Calculations on the (11-20) face of ordered PbS$_{0.5}$Se$_{0.5}$ (space group R-3m) (8.5 Å thick layer) with DFT-PBE yield an ionization energy of 4.6 eV.
With DFT-PBEsol, we obtain for the (001) face of cubic CsO$_{4}$Cl (8.1 Å thick layer) an ionization energy of 7.0 eV.
With DFT-r2SCAN, we obtain for a film, in (11-20) orientation, of InGaNAs (around 7 Å in thickness, indices relative to the ordered structure's axes, outermost As exchanged for Sb) an ionization energy of 4.5 eV.
With DFT-HSE06, we obtain for the (001) face of BC8 Si (d$_{slab}$ = 6.7 Å, hydrogen termination) an ionization energy of 4.7 eV.
With rev-vdW-DF2, we obtain for a 2D slab of γ-GaSe (1L) an ionization energy of 6.0 eV. In experiments on GaSe (P-6m2), the ionisation energy is 5.4 eV (ultraviolet photoemission in ultrahigh vacuum).
With DFT (LDA), we obtain for a sheet of epsilon-InSe (space group P-6m2) (1 layer) an ionization energy of 6.2 eV.
With DFT-PBEsol, we obtain for the (110) face of ordered In$_{0.5}$Al$_{0.5}$N (space group I-42d) (5.0 Å thick layer) an ionization energy of 5.1 eV.
Calculations on the (0001) surface of GaAlO3 (space group R-3) (17.9 Å film) with PBE+D4 yield an ionization energy of 6.7 eV.